DFT results

r2SCAN gives the (010) Y3Pt2Zn3 surface (#63) a work function of 3.00 eV.
r2SCAN predicts that VMo3B4 (#38) has a density of 7.94 g/cm³, an energy above competing phases of 8 meV/atom, a cohesive energy of 6.41 eV/atom and a states at Fermi level of 0.42 per eV per atom.
r2SCAN predicts that the (101) KBa2Al2F11 surface (#139) has an ionization potential of 7.80 eV.
In the lab, ScZn (Pm-3m) shows a volume of 18.80 Å³/atom (diffraction). r2SCAN gives B2 ScZn (#221) a volume of 18.5 Å³ per atom.
r2SCAN predicts that CaCuAs2O7 (#14) has a density of 4.30 g/cm³, an energy above competing phases of 18 meV/atom and a cohesive energy of 4.58 eV/atom.
r2SCAN predicts that Cu as a dilute alloying solute in wolfram (W) has a heat of solution of Cu of 1.58 eV, a heat of solution of Cu at saturation of 1.58 eV, a change of volume by one atom of Cu of -3.0 Å³ and an excess of the heat at saturation over that from the element of 0.00 eV.
r2SCAN gives the (103) Ho5ZnIn4 surface (#123) a surface energy of 1.15 J/m².
r2SCAN+rVV10 predicts that Bi7CoSb24S48 (#1) has a net magnetic moment of 0.00 μB per atom.
GW (G₀W₀@r2SCAN) gives Mg2HgCdS4 (#121) (start: r²SCAN) a theoretical band gap of 3.07 eV.
G0W0 with the Wannier-Mott model (from r2SCAN) predicts that LiAlSi (#216) (remark: with the binding by the Wannier-Mott model) has an energy of the lowest direct exciton by G0W0 and the Bethe-Salpeter equation of 2.42 eV.
r2SCAN predicts that HfMnAs (#62) has a volume of 15.9 Å³ per atom.
r2SCAN predicts that Li6Cu8ZnMo12O48 (#1) (remark: the magnetic order is undecided) has a net magnetic moment of 0.00 μB per atom.
r2SCAN+rVV10 gives the (40-1) ordered Bi2Te2.5S0.5 surface (#8) a surface energy of 0.33 J/m².
r2SCAN predicts that the (001) surface of FeCo6 (I4/mmm) has a work function of 3.98 eV.
r2SCAN predicts that the (211) surface of TmPt2Cu (P4/mmm) has a surface energy of 1.74 J/m².
r2SCAN predicts that Fe3Co (#123) has a formation energy of -0.13 eV per atom.